Simulation summary

At the HSE06 hybrid DFT level, BaSiN2 in Cmce shows a calculated smallest direct gap of 4.30 eV, a mass per unit volume of 5.30 g/cm³ and a decomposition energy ΔEd (compound minus competing phases) of -130 meV atom⁻¹. In the lab, BaSiN2 (Cmce) shows an optical gap of 4.1 eV (roughly, at an unstated temperature).